Measurements on SiS2 (Ibam) find a = 5.564 Å (structure determination, on the paper's own axes). Measurements on unstrained SiS2 (orthorhombic, Ibam) find a density of 2.02 g/cm³. HSE06+D3 predicts that orthorhombic silicon disulfide (ε_biax = -3% in the (010) plane) has a lattice constant a of 5.396 Å, a lattice constant b of 10.39 Å, a lattice constant c of 5.368 Å, a density of 2.034 g/cm³, a mean distance to the nearest neighbour of 2.115 Å and a shortest distance from Si to its first shell of neighbours of 2.115 Å.
DFT-HSE06 gives intermetallic Cr3Au (Pm-3n) (in the V3Au lattice) a magnetic moment of 2.23 μB per atom.
PET-OMat-S (machine-learned potential) gives intermetallic Fe2ZrSn2 (I4/mmm) a lowest optical phonon at the zone centre (negative if imaginary) of 77.60 cm⁻¹.
DFT-PBEsol predicts that TaNiGe (tantalum nickel germanide) (P4/nmm) has a formation energy of -0.44 eV per atom.
BEEF-vdW gives Mn4AuSn5 (P4/mmm) (remark: doubtful) a density of states within about 0.2 eV of the Fermi level of 0.687 states/eV per atom.
DFT-r2SCAN gives Mg2ScBiO6 (magnesium scandium bismuth oxide) (R3) an elastic constant C33 of 241.5 GPa, an elastic constant C44 of 89.77 GPa, a Poisson's ratio (Hill average) of 0.264, a longitudinal speed of sound in a polycrystal of 6.834 km/s, a transverse speed of sound in a polycrystal of 3.870 km/s and an elastic Debye temperature of 567.0 K.
PET-OMat-S (machine-learned potential) predicts that intermetallic Fe3Al4 (C2/m) (remark: doubtful: it relaxed to a cell whose proportions differ from the given one's by over 8%) has a formation energy of -0.17 eV per atom.
DFT-HSE06 predicts that Br2Cl4Rb2Se (I4/mmm) has a calculated smallest direct gap of 3.275 eV and a hole mass (harmonic mean over directions) of 1.481 m_e.
vdW-DF-C09 gives intermetallic Mg4Ta2Pd3Pt3 (P4/mmm) a density of states within about 0.4 eV of the Fermi level of 0.447 states/eV per atom.
DFT-r2SCAN gives B2GaNSb2 (P3m1) a lattice constant a of 3.573 Å, a lattice constant c of 8.809 Å, a density of 5.950 g/cm³ and a mean distance to the nearest neighbour of 1.989 Å.
DFT-PBEsol predicts that In5GaTe8 (I-4) (-3% uniaxial strain along [001]) has a volume of 31.3 Å³ per atom.
optPBE-vdW gives Re4Se3Te5 (Cm) a density of states within about 0.4 eV of the Fermi level of 0.350 states/eV per atom.